First-principles data

silver was studied in GGA-PBEsol, where its N(E) within ~0.2 eV of E_F equals 0.262 states/eV per atom, its mean Fermi velocity ⟨v_F⟩ equals 14.21 10⁵ m/s, its Voigt–Reuss–Hill shear modulus equals 34.89 GPa, its E_Hill equals 95.31 GPa, its C11 equals 143.2 GPa and its C12 equals 106.2 GPa. When it is measured, the shear modulus is 29 GPa (fcc), the Young's modulus is 83 GPa (bulk reference value), the C11 is 124 GPa (single crystal, 300 K) and the C12 is 93.67 GPa (300 K, adiabatic).
Within optPBE-vdW, Sc2AsSb (space group R-3m) (P2/m order with 50% unlike pairs) is found to have a N(E) within ~0.4 eV of E_F of 0.209 states/eV per atom.
Within GGA-PBEsol, rhombohedral AlCu₂Eu (space group No. 166) is found to have a mean Fermi velocity ⟨v_F⟩ of 2.385 10⁵ m/s, a spin polarisation in the vicinity of the Fermi level of 62.27 %, a Voigt–Reuss–Hill shear modulus of 33.06 GPa, an E_Hill of 84.13 GPa, a C11 of 155.6 GPa and a C12 of 52.08 GPa.
monoclinic MoTiZr₂Si₄ (space group No. 6) was studied in r2SCAN meta-GGA, where its formation energy from the elements equals -0.69 eV atom⁻¹.
Within PBEsol+DMFT, monoclinic MoTiHf₂O₈ (space group No. 12) is found to have a largest lasting magnetic moment of any d shell in the paramagnetic regime of 1.802 μ_B and a maximum equal-time d-shell moment of 2.152 μ_B.
SrSc2S3O (space group Cmc21) (+2.25% biaxial strain in the (001) plane, other dimensions held) was studied in HSE06 hybrid DFT, where its ⟨d_NN⟩ equals 2.400 Å, its shortest Sr nearest-neighbour distance equals 2.868 Å and its maximum distance from Sr to its first-shell neighbors equals 3.415 Å.
Within MS0, tetragonal dinickel germanide (space group No. 129) (+2% (001) biaxial strain) (remark: doubtful: the average over energy may be far from the value at the Fermi level itself, and can even change the other way) is found to have a N(E) within ~0.2 eV of E_F of 0.284 states/eV per atom.
Within GGA-PBEsol, cubic GaNiPdHf (space group No. 216) (remark: without LO-TO splitting) is found to have a highest optical phonon frequency at Γ of 168 cm-1.
Within GGA-PBEsol, Ag2Cu4Al (space group Imm2) is found to have a formation energy from the elements of -0.01 eV atom⁻¹.
Within MACE-MPA-0 (machine-learned potential), monoclinic OsRu₃Te₄Se₄ (space group No. 12) (uniaxial strain ε = -0.75% along [100]) is found to have a volume of 21.3 A^3/atom.
Within HSE06+D3(BJ), C12H12N2Te2 (space group P-1) (at 4 GPa) is found to have a conduction-band effective mass of 0.77 m_e.
tetragonal Al₂RuCu (space group No. 123) was studied in GGA-PBEsol, where its N(E) within ~0.4 eV of E_F equals 0.446 states/eV per atom.